First-principles data

Cd2Pb2SeS3 in C2 / HSE / min. optical phonon freq. at Γ (imag. as negative) -52.93 1/cm
Ge3N2 in R-3m / HSE / calculated band gap 0.00 eV
ordered ZnS₀.₂Te₀.₈ in R3m / r2SCAN0 / calculated band gap 2.36 eV
yttrium ruthenium rhodium arsenide YRuRhAs₂ in I4̄m2 / PET-MAD-S 1.6 (machine-learned potential) / Voigt–Reuss–Hill shear modulus 39.10 GPa / isotropic Young's modulus in the Voigt–Reuss–Hill (VRH) scheme 106.3 GPa / elastic modulus C11 211.6 GPa / elastic modulus C12 92.57 GPa / elastic modulus C13 92.44 GPa / elastic modulus C33 160.8 GPa
AsIn₅NP₃ in Imm2 / GFN1-xTB (tight binding) / Voigt–Reuss–Hill shear modulus 20.96 GPa / isotropic Young's modulus in the Voigt–Reuss–Hill (VRH) scheme 56.73 GPa / isotropic Poisson ratio (VRH) 0.353 / empirically estimated Vickers hardness 3.165 GPa / isotropic aggregate VP 4.267 km/s / polycrystalline transverse sound velocity 2.032 km/s
CdMg₂S₂Se in R3m, pressure: 2 GPa / PET-OMat-S+D3(BJ) (machine-learned potential) / min. optical phonon freq. at Γ (imag. as negative) 37.95 1/cm
GeSe₃Sr₂ in P3̄m1 / GGA-PBEsol / calculated lowest direct bandgap 1.488 eV
BMg₃N₃ in P6₃/mmc / revM06 / calculated band gap 4.28 eV
CaLaRu₂Sn₂ intermetallic in P4mm / GGA-PBEsol / min. optical phonon freq. at Γ (imag. as negative) 79.09 1/cm
Pb2SSe in I41/amd, at 3 GPa / SevenNet-l3i5 (machine-learned potential) / min. optical phonon freq. at Γ (imag. as negative) 33.79 1/cm
Nb₄PdAg intermetallic in Cmmm, in the unit cell of Zr₄PdAg / r²SCAN (remark: without LO-TO splitting) / highest Γ-point phonon frequency 111 1/cm
ordered SrCaMg₀.₅Cd₀.₅AsSb in Cm / GGA-PBEsol / directional harmonic mean hole mass ⟨1/mh*⟩⁻¹ 0.351 m0 / Voigt–Reuss–Hill shear modulus 24.50 GPa / isotropic Young's modulus in the Voigt–Reuss–Hill (VRH) scheme 61.19 GPa / maximum zone-centre phonon frequency ω_max of the modelled cell 270.0 1/cm / ΔE_mix vs. Cmc21 SrCaMgAsSb and Cmc21 SrCaCdAsSb 0.207 meV per atom / isotropic Poisson ratio (VRH) 0.249
MnGa2Al6 in P-62m / HSE / formation energy from the elements 0.10 eV per atom
Ti2CSi in P63/mmc, +1.5% biaxial strain in the (0001) plane / r²SCAN / mean atomic volume 13.1 Å^3/atom
Hf2Zr2C in P-3m1 / GGA-PBEsol / intrinsic resistivity at 300 K 50.7 μΩ·cm
Nb₃MoRu₂ intermetallic in Cmmm, under biaxial strain of -1.5% in the (001) plane / GGA-PBEsol (remark: without LO-TO splitting) / highest Γ-point phonon frequency 267 1/cm
TiRh₅ intermetallic in Cmmm, pressure: 10 GPa / vdW-DF3-opt2 / mean atomic volume 13.5 Å^3/atom
Rb2ZrClI3Br2 in Cm, +3% uniaxial strain along [001], other dimensions held / vdW-DF3-opt2 / calculated band gap 1.84 eV
As₂Ga₅N₃ in R3m, under biaxial strain of +2% in the (101̄0) plane / PBEsol0 / ΔE vs. the undeformed cell 9.909 meV per atom / mean in-plane normal stress in the tension-positive convention 5.423 GPa
In3Al2P5 in I-4m2, +2% biaxial strain in the (001) plane, other dimensions held / GGA-PBEsol (remark: without LO-TO splitting) / highest Γ-point phonon frequency 402 1/cm
ClCsLi₂Se in I4mm / r²SCAN (remark: doubtful) / CBM effective mass 0.41 m0
Na2ThAu2Se4 in C2/m / r2SCAN+SOC (remark: doubtful: the gap is so narrow that the bands may be inverted) / CBM effective mass 0.16 m0
Ge₂Si₂TaV in Amm2 / r²SCAN / calculated band gap 0.00 eV
Na2CdTiO4 in I-4 / r²SCAN / mean atomic volume 15.0 Å^3/atom
LaAg2GeSi in I4mm, +2.4% biaxial strain in the (001) plane, other dimensions held / HSE / calculated band gap 0.00 eV
yttrium scandium aluminum nitride YSc₅AlN₇ in R3m, ε_[11̄00] = -3%, uniaxial / MACE-MPA-0 (machine-learned potential) (remark: without LO-TO splitting) / highest Γ-point phonon frequency 665 1/cm
ordered Ga₀.₅Al₀.₅As in P2/m / r²SCAN / mean distance d_avg of the 4 nearest atoms from the As site 2.470 Å
ordered HgGe₀.₅Si₀.₅As₂ in I4̄, +2% axial strain along [001] at fixed cross-section / r²SCAN / min. optical phonon freq. at Γ (imag. as negative) 27.64 1/cm
CGe in R3m / r²SCAN / cell parameter a 3.225 Å / cell parameter along the c axis 71.35 Å / ρ_calc 5.903 g/cc / average nearest-neighbour interatomic distance 1.976 Å / d_min(Ge–any atom) 1.975 Å
LaBN2 in R-3m / r²SCAN / mean atomic volume 16.8 Å^3/atom [experimental value: LaBN2 (P-1): volume = 12.64 Å³/atom (diffraction)]
Nb4Se3S5 in Cm / r2SCAN+D3(BJ) / mean atomic volume 20.3 Å^3/atom
Pt2Ag3Au3 in Fmmm / HSE (remark: doubtful: the cell and its end members may not have kept one structure) / ΔE_mix vs. Pm3̄m PtAg₃ and Pm3̄m PtAu₃ -35.74 meV per atom